We ran r2SCAN on NbTiB₄ (P6/mmm) and found that its magnetic moment is 0.00 Bohr magnetons per atom. We ran HSE06 on Sn₇Ba₄Na₂Sb₂O₂₄ (P1̄) and found that its calculated electronic band gap is 3.81 eV. We ran phonons at Γ and the response to a field (r2SCAN) on SnSe₂ (Fd3̄m) (temperature: 900, bands: hse06, carriers: holes, doping: 19) and found that its static dielectric constant εs (AMSET input) is 15.4 and its polar phonon effective energy ħω_eff is 23 meV. When GaHg₂AgS₄ (Pmn2₁) (bands: hse06, direction: fastest, kelvin: 300, field: 100, length: 50) is calculated with ensemble Monte Carlo (on r2SCAN's valleys corrected by HSE06), the maximum electron drift velocity is 1.97 10⁷ cm/s, the field E at which electron vd reaches 90% of v_max is 27 kV/cm, the electron peak-velocity field is 36 kV/cm, the relative decrease in electron velocity between the peak-velocity field and twice that field is 32 %, the electron drift velocity under an applied field of 100 kV/cm is 1.07 10⁷ cm/s and the average electron energy at 100 kV/cm is 1.165 eV. In the lab, Ti2O3 (Pnma) shows a bulk modulus of 296 GPa (powder, synchrotron X-ray diffraction in a diamond anvil cell). We ran r2SCAN+U on Th2S3-type Ti2O3 (Pnma) and found that its B0 is 193 GPa. When GaScAs₂ (Pna2₁) is calculated with r2SCAN, the magnetic moment is 0.00 Bohr magnetons per atom. When AlLaSr₂Ge₂O₉ (P3m1) is calculated with r2SCAN, the B0 is 197 GPa. We ran r2SCAN's bands fitted to HSE06's (with spin-orbit coupling) on PdS2 (P21/c) (temperature: 600, bands: hse06, carriers: electrons, doping: 19) and found that its band gap used in the calculation (HSE06 with spin-orbit coupling) is 1.09 eV. We ran r2SCAN on Lu4Cu3ZnSn4 (P3m1) and found that its E_f is -0.57 eV atom⁻¹. When Y₃Se₄ (Cmmm) is calculated with r2SCAN, the B0 is 58 GPa. In experiments on B2O3 (P3121), the volume is 9.05 Å³/atom (diffraction). When B₂O₃ (Pbca) is calculated with r2SCAN, the volume per atom is 7.4 Å3/atom. We ran strained cells' stresses (r2SCAN) on ilmenite-type ZnGeO₃ (temperature: 300, bands: hse06, carriers: electrons, doping: 19) and found that its longitudinal (P-wave) modulus fed into AMSET is 279 GPa. When In₂Rh₄Ta₃Sb₃ (P4̄3m) is calculated with r2SCAN+rVV10, the E_f is -0.48 eV atom⁻¹. We ran HSE06 on zinc-blende ScN and found that its magnetic moment is 0.00 Bohr magnetons per atom. We ran r2SCAN+rVV10 on BeF2 (Cmc21) (temperature: 300) and found that its lattice thermal conductivity along the most conductive direction at room temperature (dispersion-corrected r2SCAN) is 27.4 W/(m·K), its r2SCAN-BTE orientationally averaged lattice thermal conductivity at room temperature in the isotopically pure limit is 13.20 W/(m·K), its four-phonon contribution to the total scattering rate of heat-carrying phonons at room temperature (BTE, r2SCAN) is 15.0 %, its phonon mean-free-path at a normalised accumulated thermal conductivity of 0.5 at room temperature (Peierls–Boltzmann equation, r²SCAN) is 10.1 nm, its r2SCAN-BTE κl ∥ a at room temperature is 27.41 W/(m·K) and its phonon thermal conductivity along b at room temperature from r²SCAN Boltzmann transport calculations is 1.68 W/(m·K). When MoZrC₂ (R3̄m) is calculated with r2SCAN, the volume per atom is 11.5 Å3/atom. We ran r2SCAN on the (110) V₂Hg₃O₆ surface (C2/m) and found that its surface energy γ is 0.24 J m⁻². When MnOsAl4 (P4/mmm) is calculated with r2SCAN, the density is 7.01 g/cm^3, the E_hull (compound itself excluded from the hull) is 49 meV/atom, the cohesive energy Ec is 4.69 eV atom⁻¹ and the total DOS at the Fermi energy is 0.18 per eV per atom. We ran r2SCAN on Sr3FeWMoO9 (P4mm) and found that its magnetic moment is 0.00 Bohr magnetons per atom. When AlGaGe₂Si₄Te₂ (R3m) is calculated with HSE06, the calculated electronic band gap is 1.31 eV. When MoO₃ (R3̄) (temperature: 900, bands: hse06, carriers: electrons, doping: 19) is calculated with AMSET without the carriers' screening of phonons (r2SCAN's bands fitted to HSE06's, with spin-orbit coupling), the n-type Seebeck coefficient S (10¹⁹ cm⁻³, 900 K, AMSET) is -587 μV K⁻¹. When NiScAs (F4̄3m) is calculated with r2SCAN, the modulus of rigidity is 76 GPa and the E is 189 GPa. As measured, ScBO3 (R-3c) has a thermal conductivity of 23 W/(m K) (along c, 300 K, absolute steady-state longitudinal heat flow). When calcite-type ScBO₃ (temperature: 300) is calculated with Boltzmann equation in r2SCAN, the direction-averaged lattice contribution to the thermal conductivity at room temperature from Boltzmann transport theory at the r2SCAN level is 17.94 W/(m·K), the minimum over directions of the lattice thermal conductivity κl at room temperature from r2SCAN Boltzmann transport is 17.13 W/(m·K), the max/min LTC anisotropy at room temperature (DFT-r2SCAN + BTE) is 1.07, the average phonon broadening relative to mode frequency at room temperature from the BTE with the r2SCAN functional is 1.09 % and the off-diagonal share of the lattice thermal conductivity at room temperature from r2SCAN Boltzmann transport is 2.29 %. We ran r2SCAN on WZn₃N₄ (P4̄3m) and found that its volume per atom is 12.1 Å3/atom. When GaGeAs (Pmn21) is calculated with Boltzmann equation in r2SCAN+rVV10, the off-diagonal share of the lattice thermal conductivity at room temperature from r2SCAN Boltzmann transport is 1.09 %, the max/min LTC anisotropy at room temperature (DFT-r2SCAN + BTE) is 1.11, the minimum over directions of the lattice thermal conductivity κl at room temperature from r2SCAN Boltzmann transport is 34.72 W/(m·K), the average phonon broadening relative to mode frequency at room temperature from the BTE with the r2SCAN functional is 0.51 % and the average lattice thermal conductivity at room temperature (r2SCAN+rVV10) is 36.0 W/(m·K). We ran r2SCAN on Pd₄Ba₅S (Immm) and found that its calculated electronic band gap is 0.00 eV. When Hg₃Ag (P6̄m2) is calculated with r2SCAN, the density is 13.21 g/cm^3, the cohesive energy Ec is 1.01 eV atom⁻¹ and the total DOS at the Fermi energy is 0.26 per eV per atom. We ran r2SCAN+rVV10 on HgBaKSbO₆ (F4̄3m) and found that its volume per atom is 14.1 Å3/atom. We ran perturbation theory (r2SCAN) on Pb4Te3S (R-3m) (temperature: 600, bands: hse06, carriers: holes, doping: 19) and found that its electronic contribution to the dielectric constant as entered in AMSET is 21.0. We ran r2SCAN on Al₂CaO₄ (P2₁/c) and found that its magnetic moment is 0.00 Bohr magnetons per atom. When InGeSiP (Pmm2) is calculated with r2SCAN+rVV10, the E_f is -0.14 eV atom⁻¹. We ran r2SCAN+D4 on BiAsO₃ (Cc) and found that its E_hull (compound itself excluded from the hull) is 19 meV/atom.